Calculated properties

1. wurtzite-stannite MgCu2SiS4: HSE computed VBM–CBM gap 3.10 eV; vs experimental value: band gap = 3.2 eV (powder, UV/Vis/NIR diffuse reflectance)
2. Cd4STe3 (Amm2): GLLB-SC computed VBM–CBM gap 0.85 eV
3. orthorhombic MnCo2Sn3 (Cmmm, No. 65), +2% biaxial strain in (100), no Poisson relaxation: PBEsol+DMFT computed VBM–CBM gap 0.00 eV
4. triclinic AgZnGaTe3 (P1, No. 1): DD-PBE0 computed VBM–CBM gap 0.63 eV